First-principles data

Formula; Symmetry; Case; Functional; Remark; Result; experiment
tetrataenite (NiFe); -; -; GGA-PBEsol; -; volume per atom 10.9 Å³/atom; volume 11.49 Å³/atom (diffraction)
K2ZrWO6; P4/mmm, #123; at 9 GPa; r²SCAN; -; mean density of states in a window of roughly ±0.2 eV centred on EF 0.091 states/eV per atom; -
Sn2InAl3O8; Cm, #8; -; SCAN; doubtful: it includes the strain energy of another functional's geometry; formation energy per atom -2.40 eV per atom; -
InGaAl2P4; Cm, #8; -; GGA-PBE; -; "a 13.18 Å; lattice parameter b 3.968 Å; unit-cell edge length c 6.878 Å; calculated density 3.399 g/cc; mean nearest-neighbor separation 2.398 Å; lattice parameter β (conventional cell) 100.0 degrees"; -
AuGaTe2; P3m1; +2% biaxial strain in the (0001) plane; PET-MAD-S 1.6 (machine-learned potential); -; "strain energy per atom 7.797 meV per atom; ⟨σ∥⟩ (tension positive) 1.987 GPa"; -
Hf3ZrO8; P-4m2, #115; same cell size and shape as Hf3TiO8; GGA-PBEsol; -; "mean nearest-neighbor separation 2.059 Å; average distance from the Zr site to its 4 nearest neighbors 2.063 Å"; -
ScAl3N4; Cm, #8; -; GGA-PBE; -; average distance from the Sc site to its 4 nearest neighbors 2.053 Å; -
Nd2NiO4; I4/mmm, #139; -; GGA-PBEsol; -; "mean density of states in a window of roughly ±0.2 eV centred on EF 1.856 states/eV per atom; spin polarisation of the electronic states near the Fermi level 91.39 %; maximum local spin moment 2.674 μB"; Nd2NiO4 (P42/ncm): ordered moment 3.2 μB (for Nd, at 1.5 K, by neutron diffraction, on a polycrystal)
TiFeO3; Cmcm, #63; -; GGA-PBE; -; formation energy per atom -2.08 eV per atom; TiFeO3 (R-3): formation enthalpy -1207.1 kJ/mol (298 K)
In2AlN3; Imm2, #44; ε_[001] = -3.6%, uniaxial; HSE06@PBE; -; calculated minimum vertical band gap 1.664 eV; -
Sn4SSe3; Pm, #6; -; rev-vdW-DF2; -; "calculated density 5.804 g/cc; mean nearest-neighbor separation 2.741 Å; a 4.437 Å; lattice parameter b 4.154 Å; unit-cell edge length c 11.55 Å; lattice parameter β (conventional cell) 90.08 degrees"; -
ScY; R-3m, #166; -; r²SCAN; doubtful: it includes the strain energy of another functional's geometry; formation energy per atom 0.10 eV per atom; -
CuAu-ordered Ga2SbAs; -; +1% (001) biaxial strain, out-of-plane dimension fixed; GGA-PBE; -; "strain energy per atom 1.688 meV per atom; ⟨σ∥⟩ (tension positive) 1.126 GPa"; -
Y6NiI10; P-1; -; GGA-PBEsol; -; "a 7.495 Å; lattice parameter b 9.417 Å; unit-cell edge length c 9.438 Å; calculated density 5.139 g/cc; mean nearest-neighbor separation 2.890 Å; minimum distance from Y to its nearest neighbors 2.618 Å"; a = 7.57 Å (single crystal, 293 K, single-crystal X-ray diffraction, on the paper's own axes)
CoIrNi2Si8; R-3m, #166; ε_[0001] = -2%, uniaxial; PET-OMAD-S (machine-learned potential); -; volume per atom 13.3 Å³/atom; -
inverse Heusler Mn2CoAl; -; +2.4% (001) biaxial strain; MACE-MPA-0 (machine-learned potential); -; lowest zone-center optical phonon frequency (negative if imaginary) 160.6 cm^-1; -
Zn4SSe3; P-6m2, #187; -; HSE; -; calculated band gap 1.69 eV; -
spinel Co3O4; -; -; vdW-DF-cx; not the ground state; maximum local spin moment 2.316 μB; ordered moment 3.02 μB (normal spinel, for Co)
Ga5Al5C6P2; P3m1, #156; -; GGA-PBEsol; -; "calculated density 4.211 g/cc; mean nearest-neighbor separation 2.055 Å; a 3.441 Å; unit-cell edge length c 23.75 Å; average distance from the P site to its 4 nearest neighbors 2.276 Å"; -
Pb2CdSn3Te6; P4/mmm; +1% uniaxial strain along [110]; GGA-PBEsol; -; average transverse strain -0.043 %; -
Al4PAs3; Pmm2, #25; -0.8% (001) biaxial strain; PBEsol+D3(BJ); -; electron effective mass m* 0.29 m0; -
Y2GeSiO7; Cm, #8; +2% (001) biaxial strain, out-of-plane dimension fixed; GGA-PBEsol; doubtful; directional harmonic mean hole mass ⟨1/mh*⟩⁻¹ 2.696 m0; -
Pb5SnSe6; P2/m, #10; +1.6% (010) biaxial strain; r²SCAN; -; "a 7.666 Å; lattice parameter b 4.296 Å; unit-cell edge length c 10.84 Å; calculated density 7.575 g/cc; mean nearest-neighbor separation 3.079 Å; minimum distance from Sn to its nearest neighbors 3.046 Å"; -
WTa3STe7; Pm, #6; -; r²SCAN+rVV10; -; "calculated density 8.891 g/cc; mean nearest-neighbor separation 2.721 Å; a 6.470 Å; lattice parameter b 3.487 Å; unit-cell edge length c 13.68 Å; lattice parameter β (conventional cell) 91.35 degrees"; -
AlGaMgS4; -; two-dimensional (2D) nanosheet; WC; doubtful; work function Φ 7.28 eV; -
Tl4O3; -; two-dimensional (2D) nanosheet, both in-plane lattice constants changed by +1%; GGA-PBEsol; -; "strain energy per atom 0.164 meV per atom; average in-plane stress σ2D (+ tensile, − compressive) 0.639 N/m"; -
TiW; Pmmn, #59; -; GGA-PBE; doubtful: it includes the strain energy of another functional's geometry; formation energy per atom 0.24 eV per atom; -
Sr2ZrSnO6; P4/mbm, #127; -; DFT-LDA; doubtful; directional harmonic mean hole mass ⟨1/mh*⟩⁻¹ 2.286 m0; -
PtNi5; P2/m; -; WC; -; "mean density of states in a window of roughly ±0.2 eV centred on EF 1.693 states/eV per atom; spin polarisation of the electronic states near the Fermi level -73.58 %; maximum local spin moment 0.737 μB"; -
Ga4TeSe2S; P3m1, #156; -; HSE06@PBE; -; calculated band gap 1.21 eV; -
SbB2N3; Fmm2, #42; same cell size and shape as AlB2N3; rev-vdW-DF2; -; "mean nearest-neighbor separation 1.466 Å; average distance from the Sb site to its 3 nearest neighbors 1.937 Å"; -
HfSi4C5; P3m1, #156; -; PET-MAD-S 1.6 (machine-learned potential); -; volume per atom 11.4 Å³/atom; -